1. MgZnS2 (magnesium zinc sulfide) (space group Pna2_1, no. 33): HSEsol ion-clamped dielectric constant 4.41, lowest optical phonon frequency at Γ 74 cm-1, highest zone-centre phonon wavenumber with the longitudinal-optical (LO) correction 412 cm-1
2. sodium zinc orthosilicate (space group Pc, no. 7): DFT (r2SCAN) mean atomic volume 12 A^3/atom; vs observed: volume = 12.51 Å³/atom (diffraction)
3. Ni7Sn8 intermetallic (space group P2/m, no. 10), (101) face, without spin polarization: DFT (r2SCAN) γ_surf 1.1 J/m2
4. Y4ZnGa3 intermetallic (space group Im-3m, no. 229): DFT (r2SCAN) theoretical density 5.78 g/cm3, energy relative to competing phases 68 meV atom⁻¹, density of states at the Fermi energy 0.45 per eV per atom
5. ScPtZn intermetallic (space group Cmcm, no. 63): the Boltzmann equation for a metal (on r2SCAN's electron-phonon coupling, with PBEsol's spin-orbit correction) r2SCAN electron mean free path at 300 K, including any spin-orbit correction 9.3 nm, resistivity due to phonon scattering at 300 K, calculated with the r2SCAN functional and any correction for spin-orbit interaction 17.63 μΩ cm, r2SCAN square-wire resistivity ρ (w = 8 nm, T = 300 K, any SOC correction included) 23.1 μΩ cm, Drude scattering time τ at 300 K 13.7 fs, r2SCAN electrical resistivity anisotropy ratio (max/min, including any SOC correction) 2.61, r2SCAN electron-phonon resistivity at 300 K in the lowest-resistivity direction, including any SOC correction 11.43 μΩ cm
6. CsTlCaO3 (cesium thallium calcium oxide) (space group C2/c, no. 15), temperature: 300: Boltzmann equation in r2SCAN lattice thermal conductivity (κxx + κyy + κzz)/3 at 300 K (r2SCAN, BTE) 3.54 W m⁻¹ K⁻¹, lattice thermal conductivity along the least conductive direction at 300 K (r2SCAN) 3.38 W m⁻¹ K⁻¹, max/min LTC anisotropy at 300 K (DFT-r2SCAN + BTE) 1.15, ⟨Γ/ω⟩ (phonon BTE, r2SCAN, 300 K) 3.06 %, Wigner coherence term as a fraction of the total lattice thermal conductivity at 300 K (r2SCAN, Boltzmann transport) 7.40 %
7. zinc telluride: hybrid DFT (HSE06) calculated VBM–CBM gap 2.3 eV; vs observed: band gap = 2.26 eV (298 K)
8. indium niobate (space group P2/c, no. 13): Boltzmann equation in r2SCAN Wigner coherence term as a fraction of the total lattice thermal conductivity at 300 K (r2SCAN, Boltzmann transport) 3.95 %, max/min LTC anisotropy at 300 K (DFT-r2SCAN + BTE) 1.80, lattice thermal conductivity along the least conductive direction at 300 K (r2SCAN) 6.84 W m⁻¹ K⁻¹, ⟨Γ/ω⟩ (phonon BTE, r2SCAN, 300 K) 1.73 %, lattice thermal conductivity (κxx + κyy + κzz)/3 at 300 K (r2SCAN, BTE) 9.75 W m⁻¹ K⁻¹
9. YSc2Te4 (space group C2/m): r2SCAN+rVV10, from the optical spectrum intraband plasma frequency 1.94 eV
10. InGa2N3 (indium gallium nitride) (space group Cmc2_1, no. 36): r2SCAN+rVV10 formation energy -0.5 eV/atom
11. Sc4In2O9 (scandium indium oxide) (space group P-3c1, no. 165): hybrid DFT (HSE06) calculated smallest direct gap 5.47 eV
12. Sc3AuO (space group Imma): r2SCAN+rVV10 mean atomic volume 16 A^3/atom